DFT results

NbW2S5Se (space group P3m1) was studied in DFT-HSE06 (remark: doubtful: it includes the strain energy of another functional's geometry), where its formation energy equals -0.6 eV atom⁻¹.
Measurements on Bi2Se3 (R-3m) find a volume of 28.38 Å³/atom (diffraction). Within PET-OMat-S+D3(BJ) (machine-learned potential), rhombohedral bismuth triselenide is found to have a V/N of 28 Å3/atom.
Sc2Ti2CdSb (space group I4mm) was studied in DFT-PBEsol, where its calculated band gap equals 0.0 eV.
CClN (space group Pmmn) was studied in HISS, where its calculated direct band gap equals 8.020 eV.